DFT results

CaAg2O4 [I41/a] by r²SCAN -> mean atomic volume 12.7 Å³/atom
CaAl2O(BO3)2 [R32] by HSE06 -> mean atomic volume 13.1 Å³/atom
CeNiSn [Pnma] by r²SCAN -> mean atomic volume 21.6 Å³/atom [experiment: volume 21.77 Å³/atom (diffraction)]
HfFe5 [F-43m] by r²SCAN -> mean atomic volume 13.3 Å³/atom